CdI2-type VI2: calculated and measured properties

Lattice constant a: calculated: r2SCAN+D3(BJ) 4.084 Å; HSE06+D3 4.101 Å | lab: 4.06 Å; 4.058 Å (CdI2 type)